hcp technetium was studied in r²SCAN+rVV10, where its density of states within about 0.2 eV of the Fermi level equals 0.963 states/eV per atom and its mean Fermi velocity equals 5.524 10⁵ m/s.
A (100)-oriented surface of monoclinic ZrTiO4 (zirconium titanate) (C2/m, no. 12) (thickness t = 6.1 Å) was studied in LDA, where its electron affinity equals 4.40 eV.
Neutral antisite Mo on the Se sublattice (Mo_Se) (site 4 of 4) in orthorhombic WMo3Se8 (Pmm2, no. 25) (24-atom cell, μ_i = μ_i(pure element)) was studied in rev-vdW-DF2, where its formation energy equals 4.94 eV.
A 2D sheet of orthorhombic CrSBr (chromium sulfide bromide) (Pmmn, no. 59) (layer count 2) was studied in LDA, where its ionization energy equals 5.93 eV.
Within LDA, the (11-20) rhombohedral AlBN2 surface (R3m, no. 160) (thickness t = 4.3 Å) is found to have a theoretical band gap of 0.88 eV.
The (100) surface of Ga3Al2P2As3 (Imm2) (6.0 Å film) was studied in PBE, where its mean distance to the nearest neighbour equals 2.403 Å, its distance between the film's outermost nuclei equals 4.512 Å and its shortest distance between two atoms equals 2.341 Å.
rock-salt RbH (Fm-3m) was studied in rSCAN, where its theoretical widest gap near the Fermi level equals 3.222 eV and its theoretical gap between filled and empty levels equals 3.222 eV. Experiment gives it a band gap of 4.91 eV (powder, optical transmission).
Within r2SCAN, a neutral Zn monovacancy (V_Zn) in C15 HfZn2 (Fd-3m, no. 227) (24 atoms/cell) is found to have a mean outward shift of the defect site's first shell of neighbours of -0.059 Å and a largest shift of a host atom of 0.061 Å.
tetragonal ScAlN2 (P4/mmm, no. 123) was studied in LDA, where its theoretical band gap equals 0.57 eV.
zinc-blende beryllium selenide (F-43m, no. 216) was studied in GFN1-xTB (tight binding), where its volume equals 17.0 Å³/atom.
Within PBEsol, the (100) surface of Ni3Fe (I4/mmm) (5.3 Å film) is found to have a net magnetic moment of 1.27 μB/atom.
Within PBEsol, neutral antisite N on the P sublattice (N_P) (site 2 of 3) in trigonal Ga2NP (P3m1, no. 156) (36 atoms/cell) is found to have a theoretical gap between filled and empty levels of 0.000 eV.